Task: estimate the r²SCAN result for MgCdSe2 (P21/m) (remark: without LO-TO splitting).
Answer: ω_max(Γ) 309 cm-1

Q: What does PBEsol give for Be2Mg2Se3Te (R3m) (remark: without LO-TO splitting)?
A: The ω_max(Γ) is 544 cm-1.

Task: estimate the PBEsol result for Fr2GeCl4 (I4/mmm) (remark: without LO-TO splitting).
Answer: ω_max(Γ) 188 cm-1

Task: estimate the r²SCAN result for LaTaO4 (C2/c, no. 15) (remark: without LO-TO splitting).
Answer: ω_max(Γ) 803 cm-1
Experimentally, LaTaO4 (P21/c) has a highest zone-centre phonon of 832 cm⁻¹ (polycrystal, 97.5% dense, infrared reflectivity fit).

Task: estimate the r²SCAN result for CaYIr4 (F-43m, no. 216) (remark: without LO-TO splitting).
Answer: ω_max(Γ) 227 cm-1

Task: estimate the MACE-MPA-0 (machine-learned potential) result for Cd2HgMgS4 (Pmm2, no. 25) (remark: without LO-TO splitting).
Answer: ω_max(Γ) 310 cm-1

Q: What does PBEsol give for Bi-I (-1.5% strain applied along the [1-100] axis) (remark: without LO-TO splitting)?
A: The ω_max(Γ) is 99 cm-1.
In experiments on unstrained Bi (rhombohedral (A7), R-3m), the highest zone-centre phonon is 98 cm⁻¹ (Raman).

Q: What does PBEsol give for Ca2HFCl2 (P-4m2, no. 115) (remark: without LO-TO splitting)?
A: The ω_max(Γ) is 943 cm-1.

Task: estimate the PBEsol result for SrMg3SnN4 (Cm, no. 8) (biaxial ε_∥ = +0.75%, (001) plane) (remark: without LO-TO splitting).
Answer: ω_max(Γ) 698 cm-1

Task: estimate the PBEsol result for Au2Cd3 (R-3m) (remark: without LO-TO splitting).
Answer: ω_max(Γ) 151 cm-1

Q: What does PBEsol give for zinc-blende MgSe (F-43m) (+2.4% biaxial strain in the (111) plane) (remark: without LO-TO splitting)?
A: The ω_max(Γ) is 261 cm-1.

Task: estimate the rVV10 result for Fr4ZnSb2 (R-3m, no. 166) (remark: without LO-TO splitting).
Answer: ω_max(Γ) 259 cm-1

Q: What does PBEsol give for MgAg2SnSe4 (I-42m, no. 121) ((100)-plane biaxial strain: +1%, cell clamped out of plane) (remark: without LO-TO splitting)?
A: The ω_max(Γ) is 266 cm-1.

Task: estimate the HSE06 result for L12 PtPd3 ((001)-plane biaxial strain: -3%, cell clamped out of plane) (remark: without LO-TO splitting).
Answer: ω_max(Γ) 255 cm-1

Task: estimate the MACE-MPA-0 (machine-learned potential) result for TiAgCo4 (F-43m, no. 216) (remark: without LO-TO splitting).
Answer: ω_max(Γ) 298 cm-1

Task: estimate the PET-OMat-S (machine-learned potential) result for Hg3STe2 (P3m1, no. 156) (remark: without LO-TO splitting).
Answer: ω_max(Γ) 221 cm-1

Task: estimate the r²SCAN result for SrFeCoSi2 (I-4m2) (+1.5% biaxial strain in the (001) plane) (remark: without LO-TO splitting).
Answer: ω_max(Γ) 407 cm-1

Q: What does PBEsol give for Pd2CuIn (P4/mmm, no. 123) (remark: without LO-TO splitting)?
A: The ω_max(Γ) is 212 cm-1.

Task: estimate the PBEsol result for LiC2S2 (C2/m) (remark: without LO-TO splitting).
Answer: ω_max(Γ) 1477 cm-1

Q: What does SevenNet-l3i5 (machine-learned potential) give for Hf2GaC (R-3m, no. 166) (+1.5% strain applied along the [11-20] axis) (remark: without LO-TO splitting)?
A: The ω_max(Γ) is 500 cm-1.

Q: What does r²SCAN give for Sc2MnAuC (P4/mmm, no. 123) (under an applied pressure of 2 GPa) (remark: not the ground state; without LO-TO splitting)?
A: The ω_max(Γ) is 658 cm-1.

Task: estimate the PBEsol result for In2Al3As4P (R3m, no. 160) (remark: without LO-TO splitting).
Answer: ω_max(Γ) 383 cm-1

Task: estimate the PBEsol result for HgGa4P4S (R3m, no. 160) (remark: without LO-TO splitting).
Answer: ω_max(Γ) 379 cm-1

Q: What does r²SCAN give for ordered Mg0.8Zn0.2O (I4/m, no. 87) (remark: without LO-TO splitting)?
A: The ω_max(Γ) is 540 cm-1.